Measurements on unstrained CuGaO2 (rhombohedral delafossite, R-3m) find a highest zone-centre phonon of 729 cm⁻¹ (Raman spectroscopy). We ran AM05 on 2H-copper(I) gallium oxide [P63/mmc] (biaxially strained by -0.8% in the (0001) plane) (remark: without LO-TO splitting) and found that its highest zone-center phonon frequency is 744 cm⁻¹.
When Mg2CaHgSe4 (magnesium calcium mercury selenide) [R3m] is calculated with SevenNet-l3i5 (machine-learned potential) (remark: without LO-TO splitting), the highest zone-center phonon frequency is 263 cm⁻¹.
When Li2HgBi [F-43m] is calculated with DFT (PBEsol) (remark: without LO-TO splitting), the highest zone-center phonon frequency is 234 cm⁻¹.
We ran MEAM (force field) on hcp cobalt metal (external pressure of 10 GPa) (remark: without LO-TO splitting) and found that its highest zone-center phonon frequency is 298 cm⁻¹.